First-principles data

1. hexagonal MoWS4 in P-6m2, #187, -3% uniaxial strain along [11-20]: HSE06+D3(BJ) calculated band gap Eg 1.5 eV; vs observed: unstrained MoWS4 (alloy, P63/mmc): band gap = 1.4 eV (photoluminescence at ambient conditions)